SevenNet-0 (machine-learned potential) run on Al3Mn4Rh8Si (No. 221) finished: volume = 13.8 Å³/atom
r²SCAN run on ordered Ge0.375Sn0.5Si0.125 (No. 121) finished: volume = 28.3 Å³/atom
SevenNet-0 (machine-learned potential) run on Cd2CsNa2O4Rb (No. 5) finished: volume = 19.4 Å³/atom
HSE06 run on Cl6CsInMn (No. 149) finished: volume = 33.3 Å³/atom
MACE-MPA-0 (machine-learned potential) run on Ca2Ga4Ge2LaSi2Y (No. 12) finished: volume = 22.3 Å³/atom
MACE-MPA-0 (machine-learned potential) run on Mg2O7Ta2 (No. 2) finished: volume = 13.1 Å³/atom
r²SCAN run on AuIn2Pd8 (No. 71) finished: volume = 16.6 Å³/atom
MACE-MPA-0 (machine-learned potential) run on CuTi4Zn (No. 123) finished: volume = 15.8 Å³/atom
PBEsol run on AlBaZn2 (No. 166) finished: volume = 24.2 Å³/atom
PBEsol run on AgAl2Cu3 (No. 156) finished: volume = 13.6 Å³/atom
PBEsol run on orthorhombic ErMnO3 finished: volume = 10.6 Å³/atom; vs measured: ErMnO3 (P63cm): volume 12.32 Å³/atom (293 K, diffraction)
PET-OMat-S (machine-learned potential) run on CoRu8 (C2/m) finished: volume = 13.5 Å³/atom
HSE06+D3 run on HI2Sc (No. 63) finished: volume = 24.1 Å³/atom
Stillinger-Weber (force field) run on Cd2Hg2S7SeZn4 (No. 6) finished: volume = 22.7 Å³/atom
r2SCAN+rVV10 run on Se4SnZr (No. 44) finished: volume = 26.5 Å³/atom
PBEsol run on CaMgTe2O8 (P-3m1) finished: volume = 15.4 Å³/atom